DFT results

## Mg4SiGe in P4/mmm
DFT (PBEsol) results
mean atomic volume: 21 Å^3/atom

## PbCl2-type ThS2 in Pnma
PET-MAD-S 1.6+D3(BJ) (machine-learned potential) results
mean atomic volume: 22 Å^3/atom
experimental value: volume 22.25 Å³/atom (diffraction)